First-principles data

According to DFT-HSE06, La6BO6N3 (Cmcm) has a calculated energy band gap of 2.0 eV.

At the DFT-r2SCAN level, a (110) slab of strontium copper nitride (Sr2CuN2) (I4/mmm) shows a surface energy σ of 0.6 J/m2.

According to DFT-r2SCAN, dysprosium gallium telluride (Dy3GaTe2) (C2/m) (temperature: 300) (remark: without scattering by electrons; metallic, and in good metals electrons carry most of the heat; the lattice part leaves out scattering by electrons, so may be too high) has a maximum directional lattice thermal conductivity at 300 K from the Boltzmann transport equation with r2SCAN of 8.74 W/m·K, an average lattice thermal conductivity κ_L at 300 K without isotope scattering (Boltzmann transport equation, r2SCAN) of 8.06 W/m·K, a κ_ph,a (300 K, r2SCAN BTE) of 8.68 W/m·K, a lattice thermal conductivity along the b axis at 300 K (BTE, r2SCAN) of 7.38 W/m·K and a lattice thermal conductivity along [001] at 300 K obtained by solving the BTE with r2SCAN force constants of 8.00 W/m·K.

At the an independent-particle absorption spectrum (r2SCAN+U, shifted to HSE06's gap) level, tetragonal copper chromite (I41/amd) (gap: HSE06, wavelength: 589, thickness: 30) shows a calculated offset of the absorption edge above E_g of 0.16 eV, a real part of the complex refractive index at 589 nm of 2.79 and a refractive-index anisotropy at 589 nm of 0.253.

At the DFT-r2SCAN level, a (0001) slab of yttrium zirconium nitride (Y8ZrN6) (R-3) shows a vacuum work function of 4.1 eV.

According to Boltzmann equation in the hybrid HSE06, V2Si2O7 (P-1) (temperature: 300) (remark: without scattering by spins) has a mean phonon thermal conductivity at 300 K from Boltzmann transport with the HSE06 hybrid functional of 6.37 W/m·K, a LTC in the most thermally resistive direction at 300 K from the phonon Boltzmann equation at the HSE06 level of 6.20 W/m·K and a ratio of κ_L along the most conductive direction to that along the least conductive at 300 K (Boltzmann transport, HSE06) of 1.05.

At the a model fitted to full electron-phonon transport (PBEsol, on bands fitted to HSE06's, with spin-orbit coupling) level, AgPN2 (I-42d) shows a p-type PF_max (averaged over directions, model fitted to full electron-phonon matrix elements) of 15 μW/(cm K²).

According to DFT-r2SCAN, hafnium(IV) sulfate (Hf(SO4)2) (Pnma) has a calculated direct band gap of 4.98 eV.

At the DFT-r2SCAN level, intermetallic ThMgCd4 (P6/mmm) shows a ΔH_f of -0.2 eV/atom.

According to DFT-r2SCAN, MgBeSi2P4 (I-4) has a Δω = ω(compressed) − ω_0 of the highest Raman-active mode at 1% linear compression of 21.4 cm⁻¹.

At the DFT-r2SCAN level, intermetallic BaAu10Pb (Pmmm) shows a modulus of elasticity in shear of 23 GPa and an elastic modulus (E) of 65 GPa.

According to DFT-r2SCAN, a (11-2) slab of intermetallic V13Re2 (P-1) has a surface energy σ of 2.8 J/m2.

At the r2SCAN+rVV10 level, the (110) surface of MgGa2SnAs4 (I-42m) shows a surface energy σ of 0.8 J/m2.

According to Boltzmann equation in the hybrid HSE06, Li3PaO4 (I4/mmm) (temperature: 50) has a mean phonon thermal conductivity at 50 K from Boltzmann transport with the HSE06 hybrid functional of 6.00 W/m·K, a LTC in the most thermally resistive direction at 50 K from the phonon Boltzmann equation at the HSE06 level of 3.11 W/m·K, a ratio of κ_L along the most conductive direction to that along the least conductive at 50 K (Boltzmann transport, HSE06) of 2.39, a mode-averaged relative phonon linewidth ⟨Γ/ω⟩ (HSE06 + BTE, 50 K) of 4.26 % and an off-diagonal fraction κ_OD/κ_L at 50 K from phonon Boltzmann transport at the HSE06 level of 1.08 %.

According to DFT-r2SCAN, intermetallic LuCu4Be (R3m) has a cell volume per atom of 13 Å³ per atom.

Experimentally, Mg6Pd (Mg6Pd intermetallic, F-43m) has a formation enthalpy of -196 kJ/mol (298 K, solution calorimetry in liquid Al). At the DFT-r2SCAN level, intermetallic Mg6Pd (Cmcm) shows a ΔH_f of -0.2 eV/atom.

At the DFT-r2SCAN level, MgSc2S4 (Fd-3m) shows an electronic contribution to the dielectric constant from r2SCAN of 5.74.

At the optB86b-vdW level, dicalcium nitride (Ca2N) (R-3m) shows a total magnetic moment per atom of 0.0 μB/atom.

According to Boltzmann equation in r2SCAN, Cu2CdSiSe2S2 (C2) has an off-diagonal share of the lattice thermal conductivity at 300 K from r2SCAN Boltzmann transport of 2.98 %, a ratio of the largest to the smallest principal lattice thermal conductivity at 300 K calculated with r2SCAN of 1.21, a lattice thermal conductivity along the least conductive direction at 300 K (r2SCAN) of 2.92 W/m·K, an average frequency-normalised phonon broadening at 300 K at the r2SCAN level of 3.4 % and a direction-averaged lattice contribution to the thermal conductivity at 300 K from Boltzmann transport theory at the r2SCAN level of 3.28 W/m·K.

According to optB86b-vdW, lithium holmium antimonide (Li3HoSb2) (P-3m1) has a ΔH_f of -0.8 eV/atom.

At the r2SCAN+rVV10 level, FeSi4P4 (P1) shows a density of 3.41 g/cm3, an energy relative to competing phases of -38 meV atom⁻¹ and a crystal binding energy relative to isolated atoms of 4.55 eV/atom.

At the DFT-PBEsol level, CoNiSi4 (R-3m) shows a ΔH_f of -0.6 eV/atom.

According to DFT-r2SCAN, zinc scandium gallium oxide (ZnScGaO4) (R3m) has a high-frequency dielectric constant of 4.04, a min. optical phonon freq. (Γ point) of 105 cm⁻¹ and an ω_max(Γ) with LO–TO splitting of 696 cm⁻¹.

According to DFT-r2SCAN, a (111) slab of yttrium platinum silicide (YPt3Si) (P4mm) has a surface energy σ of 1.4 J/m2.

At the DFT-r2SCAN level, zirconium cobalt germanide (Zr6Co16Ge7) (Fm-3m) shows a largest local moment of 1.37 Bohr magnetons, a magnetization of 0.00 T, an absolute spin polarisation at the Fermi level of 0.00 % and an energetic preference for ferromagnetism over the lowest-lying alternative ordering of -43 meV per magnetic atom.

At the DFT-r2SCAN level, La3Re2O10 (C2/m) shows a density of 7.87 g/cm3, an energy relative to competing phases of -24 meV atom⁻¹ and a crystal binding energy relative to isolated atoms of 6.54 eV/atom.

Experiment gives LaSc3(BO3)4 (Cc) a volume of 11.10 Å³/atom (diffraction). According to DFT-HSE06, trigonal lanthanum scandium borate has a cell volume per atom of 11 Å³ per atom.

At the DFT-r2SCAN level, Cu2ZnSiTe2S2 (C2) shows a cell volume per atom of 22 Å³ per atom.

At the r2SCAN+rVV10 level, the (01-1) surface of Cu2ZnGeTe2S2 (P1) shows a surface energy σ of 0.6 J/m2.

According to Boltzmann equation in the hybrid HSE06, ZrSi2O6 (C2/c) has a HSE06 coherence fraction κ_C/(κ_P + κ_C) at 300 K of 3.36 %, a ratio of κ_L along the most conductive direction to that along the least conductive at 300 K (Boltzmann transport, HSE06) of 1.59, a LTC in the most thermally resistive direction at 300 K from the phonon Boltzmann equation at the HSE06 level of 8.15 W/m·K, a mode-averaged phonon linewidth normalized by frequency at 300 K with the HSE06 hybrid functional of 1.2 % and a mean phonon thermal conductivity at 300 K from Boltzmann transport with the HSE06 hybrid functional of 10.01 W/m·K.

At the DFT-r2SCAN level, alpha-strontium metasilicate (C2/c) shows a κ_ph,a (300 K, r2SCAN BTE) of 2.65 W/m·K, a lattice thermal conductivity along the b axis at 300 K (BTE, r2SCAN) of 2.64 W/m·K, a lattice thermal conductivity along [001] at 300 K obtained by solving the BTE with r2SCAN force constants of 3.40 W/m·K, a κ-weighted median phonon MFP (r2SCAN, BTE, 300 K) of 31.8 nm, an average lattice thermal conductivity κ_L at 300 K without isotope scattering (Boltzmann transport equation, r2SCAN) of 2.99 W/m·K and a four-phonon contribution to the total scattering rate of heat-carrying phonons at 300 K (BTE, r2SCAN) of 8.0 %.

At the DFT-r2SCAN level, the (001) surface of BiZr4Te3 (Pmmn) shows a vacuum work function of 3.9 eV.